When orthorhombic CoNi₃Si₈ in No. 65 ((001) plane strained biaxially by +3%) is calculated with DFT-r2SCAN, the computed band gap Eg is 0.00 eV.
When orthorhombic Y₂Sc₅InN₈ in No. 65 is calculated with DFT (LDA), the V/N is 11.9 Å^3/atom.
When rhombohedral In₆GaSb₇ in No. 160 ((0001) plane strained biaxially by +0.8%) is calculated with DFT-PBE, the out-of-plane strain normal to (0001) is -0.434 %.
We ran PBE+D3(BJ) on AlCl3 in C2/m (+1% uniaxial strain along [010], other dimensions held) and found that its lowest Γ-point phonon frequency excluding acoustic modes (imaginary reported as negative) is 112.6 cm⁻¹, its relative permittivity εr (electronic contribution, averaged over directions) is 3.091 and its mean long-wavelength refractive index is 1.758. Measurements on unstrained AlCl3 (C2/m) find a refractive index of 1.56 (at 589 nm).
When orthorhombic CuAsF₄ in No. 65 is calculated with PET-MAD-S 1.6 (machine-learned potential), the bulk modulus B0 is 72 GPa.
We ran rVV10 on cubic Te in No. 221 (initial space group C2/m) and found that its lattice constant a is 3.235 Å, its mass per unit volume is 6.257 g/cm3, its mean nearest-neighbour distance is 3.235 Å and its min. NN distance for Te is 3.235 Å. Experimentally, Te (hexagonal (trigonal symmetry), P3121) has a density of 6.24 g/cm³ (298 K).
We ran DFT-PBEsol on Ba2SnO4 in Pnma and found that its lowest Γ-point phonon frequency excluding acoustic modes (imaginary reported as negative) is -72.94 cm⁻¹.
When hexagonal WP in No. 187 ((0001) plane strained biaxially by +1.5%) is calculated with DFT-PBEsol, the out-of-plane strain normal to (0001) is -1.013 %.
We ran DFT-PBE on ilmenite-type MgSiO₃ ((0001) plane strained biaxially by -2%) and found that its lattice constant a is 4.700 Å, its cell parameter along the c axis is 13.85 Å, its mass per unit volume is 3.773 g/cm3, its mean nearest-neighbour distance is 1.816 Å, its minimum first-shell distance around Si is 1.772 Å and its first-shell Si bond distance (max.) is 1.834 Å. In the lab, unstrained MgSiO3 (akimotoite, R-3) shows a density of 3.8 g/cm³. In the lab, unstrained MgSiO3 (ilmenite, R-3) shows a = 4.72, c = 13.52 Å.
When Nb5Mn5Si6 in P31m (at 6 GPa) is calculated with WC, the DOS near EF (about ±0.4 eV) is 0.809 states/eV per atom, the spin polarisation near the Fermi level is -5.66 % and the largest atomic spin magnetic moment is 2.320 μ_B.
We ran DFT-PBEsol on trigonal InAl₂P₂As in No. 156 (remark: without LO-TO splitting) and found that its maximum zone-center phonon frequency (no LO-TO splitting) is 428 cm⁻¹.
When orthorhombic Cu₄V₂O₇ in No. 20 is calculated with PBE+U, the ΔHf is -1.48 eV atom⁻¹.
We ran rSCAN on FePO₄-II (without spin polarization) and found that its DOS near EF (about ±0.4 eV) is 0.786 states/eV per atom.
We ran DFT-PBE on monoclinic GeSiN₂O in No. 8 ((100) plane strained biaxially by -1.6%) and found that its computed min. direct gap is 3.497 eV.
We ran DFT-r2SCAN on stannite Cu₂HgGeS₄ ((001) plane strained biaxially by +1%) and found that its lattice constant a is 5.564 Å, its cell parameter along the c axis is 10.35 Å, its mass per unit volume is 5.478 g/cm3, its mean nearest-neighbour distance is 2.309 Å, its minimum first-shell distance around Ge is 2.255 Å and its first-shell Ge bond distance (max.) is 2.255 Å. When unstrained Cu2HgGeS4 (stannite, I-42m) is measured, a = 5.49, c = 10.55 Å (300 K) and the density is 5.53 g/cm³ (300 K, X-ray).
When rhombohedral Li₄AgInSn₂ in No. 166 is calculated with DFT-PBE, the ΔHf is -0.32 eV atom⁻¹.
We ran DFT-r2SCAN on cubic Cd₃P₂ in No. 206 and found that its mass per unit volume is 5.589 g/cm3, its mean nearest-neighbour distance is 2.559 Å, its lattice constant a is 12.38 Å and its average distance from the Cd site to its 4 nearest neighbors is 2.683 Å. Experiment gives Cd3P2 (tetragonal Zn3P2 type, P42/nmc) a density of 5.6 g/cm³ (X-ray).
When rhombohedral MgSn₇O₈ in No. 160 is calculated with DFT-PBE, the mass per unit volume is 4.984 g/cm3, the mean nearest-neighbour distance is 2.175 Å, the lattice constant a is 3.356 Å and the average distance from the Sn site to its 4 nearest neighbors is 2.495 Å.
We ran DFT (LDA) on rutile HfO₂ and found that its computed min. direct gap is 3.637 eV. In experiments on HfO2 (phase not stated), the smallest direct gap is 5.9 eV.
When trigonal CdZnSe₂ in No. 164 (constrained to the CdZnTe₂ lattice) is calculated with r2SCAN+rVV10, the computed band gap Eg is 1.51 eV. Measurements on unstrained CdZnSe2 (alloy, F-43m) find a band gap of 2.1 eV (experimental value quoted from Adachi's 2009 compilation).
We ran PET-MAD-S 1.6+D3(BJ) (machine-learned potential) on monoclinic BiSb₃SeTe₅ in No. 8 and found that its V/N is 32.4 Å^3/atom.
We ran DFT-PBE on monoclinic Fe₇Co₆Ni in No. 10 ((001) plane strained biaxially by -0.5%) and found that its first-shell Co bond distance (max.) is 2.473 Å and its out-of-plane strain normal to (001) is 0.564 %.
When hexagonal Sc₂InAlO₆ in No. 187 is calculated with MACE-MPA-0 (machine-learned potential), the GH is 63.41 GPa, the Young's modulus E in the Hill approximation is 168.5 GPa, the elastic modulus C11 is 245.7 GPa, the elastic modulus C12 is 154.9 GPa, the elastic modulus C13 is 110.0 GPa and the elastic modulus C33 is 238.3 GPa.
When trigonal TiGeSi₂O₈ in No. 156 (under 5 GPa pressure) is calculated with PET-OMAD-S (machine-learned potential), the V/N is 18.9 Å^3/atom.